Calculated properties

With DFT-PBE, we obtain for a sheet of Sb$_3$GaSe$_4$Te$_2$ (remark: doubtful) a CBM depth below vacuum of 4.62 eV.
Calculations on InNbS$_4$ (R$\bar{3}$m, rhombohedral) with optB88-vdW yield a mean atomic volume of 20.7 Å^3/atom.
With rev-vdW-DF2, we obtain for NbSbBr (P$\bar{6}$m2, hexagonal) ((0001)-plane biaxial strain: +1%) a mean atomic volume of 23.8 Å^3/atom.
With PET-OMAD-S (machine-learned potential), we obtain for β-tridymite silica (+1.6% uniaxial deformation along [0001]) a lowest q = 0 optical phonon frequency ν$_{opt}$ (minus sign if imaginary) of -85.55 cm^-1.
Calculations on ordered Sn$_{0.125}$Si$_{0.875}$ (P$\bar{4}$m2, tetragonal) with DFT-r2SCAN yield a computed electronic band gap of 0.46 eV.
With RPBE+D3, we obtain for ordered Sn$_{0.25}$Ge$_{0.25}$Si$_{0.5}$O$_2$ (Cmmm, orthorhombic) ((001)-plane biaxial strain: -0.8%) a harmonic mean of the directional hole effective masses of 1.376 m0.
Calculations on InGa2Al2Sb5 (Imm2) (+2% biaxial strain in the (100) plane) with PBE+D3(BJ) yield a mean atomic volume of 31.4 Å^3/atom.
Calculations on NaCl-type cesium iodide ((111)-plane biaxial strain: +3%) with HSE06@PBE yield a computed electronic band gap of 4.83 eV. Experiment gives unstrained CsI (Pm-3m) a band gap of 6.2 eV.
Calculations on ordered In$_{0.125}$Ga$_{0.5}$Al$_{0.375}$N (Cm, monoclinic) (+1% uniaxial deformation along [001]) with DFT-PBE yield a cell parameter a of 11.88 Å, a unit-cell parameter b of 3.213 Å, a unit-cell parameter c of 11.31 Å, a mass per unit volume of 5.124 g/cm^3, an average nearest-neighbor distance of 1.947 Å and a minimum first-shell distance around Al of 1.914 Å.
Calculations on MnFePtNi (Pmmm) (-1.5% biaxial strain in the (010) plane) with DFT-PBE (remark: not the ground state) yield a near-Fermi-level density of states (DOS, window half-width ≈ 0.2 eV) of 1.050 states/eV per atom, a spin polarization P close to the Fermi level of 26.08 % and a largest local magnetic moment (spin contribution) of 2.618 Bohr magnetons.
Calculations on platinum diarsenide (P$\bar{3}$m1, trigonal) with r²SCAN+D3(BJ) yield a mean atomic volume of 18.2 Å^3/atom. When PtAs2 (Pa-3) is measured, the volume is 17.70 Å³/atom (diffraction).
With DFT-PBE, we obtain for HfSnSe4 (I41/a) a mean atomic volume of 25.3 Å^3/atom.